Computed values

Calculations on the lithium zinc scandium oxide LiZn₂ScO₄ (#39) with r²SCAN yield an average electron effective mass of 0.48 m₀. Calculations on rubidium hydrogen selenide (RbHSe) (#11) with GGA-PBEsol yield a compression modulus of 12 GPa. Calculations on the cesium actinium selenide CsAcSe₂ (#194) with HSE06 yield a density of 5.551 g/cm3, a mean nearest-neighbour distance of 3.272 angstrom, an a-axis length of 4.614 angstrom, a length of lattice vector c of 16.80 angstrom and a mean distance between the selenium site and the 3 closest atoms of 3.134 angstrom. Calculations on AuAlF5 (P4/n) with r²SCAN+D3(BJ) yield a cell volume per atom of 14.1 Å^3/atom. Calculations on the palladium silicide Pd₆Si (#123) with OFR2 yield a density of electronic states g(E) within roughly 0.2 eV on either side of the Fermi level of 0.580 states/eV per atom. Calculations on the magnesium mercury zinc telluride MgHgZnTe₃ (#44) ([010]–[001] shear strain: +1.8%) with GGA-PBEsol yield an average electron effective mass of 0.07 m₀. Calculations on the iron tungsten selenide FeWSe₄ (#13) with GGA-PBEsol yield a cell volume per atom of 18.0 Å^3/atom. With GGA-PBEsol, we obtain for the uranium iridium silicide UIrSi (#62) an a-axis length of 6.614 angstrom, a unit cell dimension b of 4.225 angstrom, a length of lattice vector c of 7.439 angstrom, a density of 14.65 g/cm3, a mean nearest-neighbour distance of 2.589 angstrom and a min. U–1NN distance of 2.811 angstrom. With HSE06, we obtain for the calcium iron fluoride CaFeF₅ (#71) a largest on-site spin moment of 4.345 Bohr magnetons. As measured, unstrained Sr (Fm-3m) has a volume of 56.32 Å³/atom (diffraction). Calculations on Sr (Im-3m) (+1.5% biaxial strain in the (111) plane) with PET-OMAD-S (machine-learned potential) yield a cell volume per atom of 52.6 Å^3/atom. Calculations on S5 Te3 V3 Zr1 (#156) with HSE06+D3(BJ) yield a computed electronic band gap of 0.00 eV. Calculations on SnHg2Zn3S6 (C2) with GGA-PBEsol yield a mean distance between the sulfur site and the 6 closest atoms of 2.649 angstrom. With HSE06, we obtain for Cd2 Pb1 S1 Te2 (#44) an a-axis length of 4.489 angstrom, a unit cell dimension b of 4.764 angstrom, a length of lattice vector c of 19.83 angstrom, a density of 5.634 g/cm3, a mean nearest-neighbour distance of 2.761 angstrom and a min. Te–1NN distance of 2.819 angstrom. Calculations on Fe2Co5Ni (I4/mmm) (-3% uniaxial strain along [001]) with GGA-PBEsol yield an average transverse strain of 1.271 %. Calculations on intermetallic CoNiAg₂ (#187) with GGA-PBEsol yield a formation enthalpy of 0.38 eV atom⁻¹. Calculations on MgHgS2 (P21/m) with HSEsol yield a computed smallest direct gap of 2.113 eV and a directionally averaged hole effective mass (harmonic mean) of 0.480 m₀. With GGA-PBEsol, we obtain for intermetallic VRh (#51) a formation enthalpy of -0.35 eV atom⁻¹. With GGA-PBEsol, we obtain for Ge2 Pb1 Se1 Te2 (#8) a cell volume per atom of 27.2 Å^3/atom. As measured, AgZn (Pm-3m) has a = 3.162 Å (CsCl type (B2)). With GGA-PBEsol, we obtain for CsCl-type AgZn an a-axis length of 3.116 angstrom, a density of 9.511 g/cm3 and a mean nearest-neighbour distance of 2.698 angstrom. Measurements on MgP2O6 (amorphous) find a refractive index of 1.4974 (at 546.06 nm, melt-quenched glass). Calculations on magnesium metaphosphate (MgP₂O₆) (#12) with GGA-PBEsol yield a lowest zone-center optical phonon frequency (negative if imaginary) of -220.2 cm-1, a photon energy at which the absorption coefficient reaches 10 μm⁻¹ of 6.598 eV, a reflectivity at 589 nm of 7.268 %, a refractive index at a wavelength of 589 nm of 1.738, an optical constant k at λ = 589 nm of 0.000 and a refractive index at a wavelength of 193 nm of 2.069. With GGA-PBEsol, we obtain for Al4 As1 P3 (#160) an average electron effective mass of 0.32 m₀. Calculations on C1 Hf4 N3 (#15) ([010]–[100] shear strain: +1.5%) with GGA-PBEsol yield a computed electronic band gap of 0.00 eV. With r²SCAN, we obtain for the ruthenium bismuth oxide Ru₂BiO₆ (#162) ((0001) biaxial strain, ε = +3%) a strain perpendicular to the (0001) plane of -4.582 %. Calculations on C4H10S (P1) with r²SCAN+D3(BJ) yield a computed smallest direct gap of 4.434 eV. With LDA, we obtain for RuCuAl4 (P4/mmm) (+2.25% biaxial strain in the (001) plane, other dimensions held) a density of electronic states g(E) within roughly 0.2 eV on either side of the Fermi level of 0.455 states/eV per atom, an E_strained − E_unstrained of 11.89 meV atom⁻¹ and an average in-plane stress (tensile positive) of 5.266 GPa. Calculations on In2 Mg1 N4 Si1 (#121) ((001) biaxial strain, ε_∥ = +2.4%, ε_⊥ = 0) with GGA-PBEsol yield a computed smallest direct gap of 1.255 eV. When Ca2CoWO6 (P21/c) is measured, the volume is 11.67 Å³/atom (diffraction). With r²SCAN, we obtain for the calcium cobalt tungsten oxide Ca₂CoWO₆ (#225) a cell volume per atom of 11.8 Å^3/atom. With HSE06, we obtain for NbWCr2 (Fm-3m) a density of electronic states g(E) within roughly 0.2 eV on either side of the Fermi level of 0.565 states/eV per atom and an average Fermi velocity of 5.521 10⁵ m/s. Calculations on Ba3 F8 O6 Pb1 W2 (#1) with HSE06 yield a computed electronic band gap of 4.87 eV. Calculations on AgCuHgGeTe4 (I-4) with PBEsol+D3 yield a computed electronic band gap of 0.00 eV. Calculations on V2Ru (P-3m1) with r²SCAN+rVV10 yield a formation enthalpy of -0.37 eV atom⁻¹. Calculations on the magnesium scandium oxide Mg₂Sc₆O (#225) ((001) biaxial strain, ε = -3.6%) with HSE06 yield a cell volume per atom of 20.1 Å^3/atom.